## Ta2O5 (Pmmn), -1% (100) biaxial strain
DFT-PBE results
volume: 14.0 Å³ per atom
measured: unstrained Ta2O5 (Pmmm): volume = 12.73 Å³/atom (diffraction)

## CuSnP2 (I-42d)
MACE-MPA-0 (machine-learned potential) results
volume: 21.8 Å³ per atom

## TaAl2 (Cmmm)
DFT-PBEsol results
bulk modulus: 145 GPa

## Zn2SnO4 (Pbam), +0.5% biaxial strain in the (001) plane
DFT-PBEsol results
calculated band gap: 1.15 eV